DFT results

Calculations on PbHfCa₂O₆ (#123) (lattice parameters set to Ca₂TiPbO₆ values) with TPSS (remark: doubtful) yield a hole mass (harmonic mean over directions) of 0.535 m_e. Calculations on Zn₂CdMg₃Se₆ (#156) with DFT-PBE yield a hole mass (harmonic mean over directions) of 0.444 m_e. Calculations on NiFe (R-3m) (-1% uniaxial strain along [0001]) with DFT-PBEsol yield a magnetic moment of 1.57 μB per atom. Experiment gives unstrained Fe0.5Ni0.5 (alloy, Fm-3m) a saturation moment per atom of 1.69 μB (experimental value quoted from Swartzendruber et al.). Calculations on Y₃NaS₃TeSe (#174) with HSE06@PBE yield a calculated band gap of 2.16 eV. Calculations on NbLaBa₂O₆ (#12) with SevenNet-l3i5 (machine-learned potential) yield a formation energy of -2.98 eV per atom. Calculations on PbK₄I₆ (#55) (uniaxial strain ε = +3% along [001]) with DFT-PBEsol yield a lattice constant a of 9.874 Å, a lattice constant b of 19.74 Å, a lattice constant c of 4.645 Å, a density of 4.127 g/cm³, a mean distance to the nearest neighbour of 3.355 Å and a shortest distance from Pb to its first shell of neighbours of 3.214 Å. With non-SCC DFTB (tight binding), we obtain for carbon (#227) (uniaxial strain ε = -2% along [001]) a volume of 5.6 Å³ per atom. Experimentally, unstrained C (Fd-3m) has a volume of 5.67 Å³/atom (diffraction). Calculations on FeSi-type RuSi (P213) (+1.5% biaxial strain in the (110) plane) with DFT-PBE yield a density of 7.926 g/cm³, a mean distance to the nearest neighbour of 2.398 Å, a shortest distance from Ru to its first shell of neighbours of 2.387 Å, a longest distance from Ru to its first shell of neighbours of 2.940 Å and a strain normal to the (110) plane of -0.990 %. Experiment gives unstrained RuSi (cubic, T^4, P213) a density of 8.3 g/cm³.